How well do first-principles methods describe C6H18O6P3RuS6 (C2/c)?

Volume: calculated: r2SCAN+rVV10 11.87 Å³/atom | expt.: 12.72 Å³/atom (298 K, diffraction)